According to DFT (r2SCAN), NiCoZr2Si2 (space group No. 26) has a calculated Eg of 0.00 eV. According to SG4, a (001)-oriented film of Ir4LaGe6 (about 9 Å thick (on the ordered crystal's own axes), with Pb for the outermost Ge) has a calculated Eg of 0.00 eV. According to GW (G₀W₀@r2SCAN), Rb2TeO2F4 (110) (space group No. 12) (5.2 Å film) (remark: doubtful) has a calculated Eg of 7.55 eV. At the DFT-PBEsol level, Cu4Co (space group No. 166) shows a calculated Eg of 0.00 eV. According to HISS, ZnVSrF6 (11-20) (space group No. 149) (5.4 Å film) has a calculated Eg of 3.84 eV. According to DFT-PBEsol, Sc2BiO2 (space group I4/mmm) has a calculated Eg of 0.00 eV. At the hybrid DFT (HSE06) level, BaRuPtO6 (space group P312) shows a calculated Eg of 0.00 eV. According to hybrid DFT (HSE06), Al8In (001) (space group No. 139) (8.0 Å film) has a calculated Eg of 0.00 eV. According to HISS, CuAu3 (space group No. 65) has a calculated Eg of 0.00 eV. Experiment gives CuAu3 (ordered L1_2, Pm-3m) a band gap of 0 eV (metallic, no gap). At the DFT-PBEsol level, the (010) surface of W4Mo2C3 (space group Cm) (4.5 Å film) shows a calculated Eg of 0.00 eV. At the vdW-DF2 level, NiAu2Zn2 (space group C2/m) shows a calculated Eg of 0.00 eV. At the hybrid DFT (HSE06) level, Hf2Sr2PbBaS8 (space group No. 38) shows a calculated Eg of 1.61 eV. At the DFT (LDA) level, GaMg3 (10-11) (space group No. 166) (10.4 Å film) shows a calculated Eg of 0.00 eV. According to hybrid DFT (HSE06), a (001)-oriented film of Al3Fe4 (about 10 Å thick ({100} on the underlying cubic axes), with Ga for the outermost Al) has a calculated Eg of 0.00 eV. At the SOGGA level, Al2Ag2Ba (100) (space group No. 129) (9.2 Å film) shows a calculated Eg of 0.00 eV. According to HISS, In5Y4Sr (110) (space group No. 123) (8.0 Å film) has a calculated Eg of 0.00 eV. According to GW (G₀W₀@r2SCAN), K2GeI4 (space group No. 69) has a calculated Eg of 1.64 eV. At the HSEsol level, zirconium triselenide (ZrSe3) (space group No. 11) shows a calculated Eg of 1.09 eV. Measurements on ZrSe3 (P21/m) find an optical gap of 1.2 eV (ZrSe3 type, optical absorption). According to AM05, AlPd2Y3 (110) (space group No. 123) (9.8 Å film) has a calculated Eg of 0.00 eV. According to HISS, Zr4HfC5 (110) (space group No. 139) (9.3 Å film) has a calculated Eg of 0.00 eV. According to HISS, Sn6Cu5Au (11-20) (space group No. 162) (3.6 Å film) has a calculated Eg of 0.00 eV. At the vdW-DF level, La2AlInSe4 (space group Pm) shows a calculated Eg of 0.23 eV. At the hybrid DFT (HSE06) level, TiAg2MgSe4 (space group No. 82) shows a calculated Eg of 2.01 eV. At the hybrid DFT (HSE06) level, Ba2Ge2AsP3 (space group C2) shows a calculated Eg of 1.03 eV. According to optB88-vdW, GaLuC (space group No. 11) has a calculated Eg of 0.00 eV. At the PBEsol+SOC level, VAgSrTe3 (space group No. 11) shows a calculated Eg of 0.00 eV. At the hybrid DFT (HSE06) level, a (101)-oriented film of Ir3Si (about 11 Å thick, with Ru for the outermost Ir) shows a calculated Eg of 0.00 eV. According to hybrid DFT (HSE06), SnAuEr (space group No. 186) has a calculated Eg of 0.00 eV. At the hybrid DFT (HSE06) level, TaYN2O (110) (space group No. 26) (6.3 Å film) shows a calculated Eg of 3.27 eV. As measured, bulk TaYN2O (alloy, Pnma) has a band gap of 2.1 eV (diffuse reflectance). According to hybrid DFT (HSE06), silver indium diselenide (AgInSe2) (space group No. 43) has a calculated Eg of 0.98 eV. Experimentally, AgInSe2 (chalcopyrite, I-42d) has a band gap of 1.23 eV. According to hybrid DFT (HSE06), the (001) surface of YMoO3 (space group Pnma) (10.4 Å film) (remark: not the ground state) has a calculated Eg of 1.25 eV. According to HSE06+D3, an isolated sheet of Mo4Se7S (space group No. 160) (1 layer) has a calculated Eg of 2.07 eV.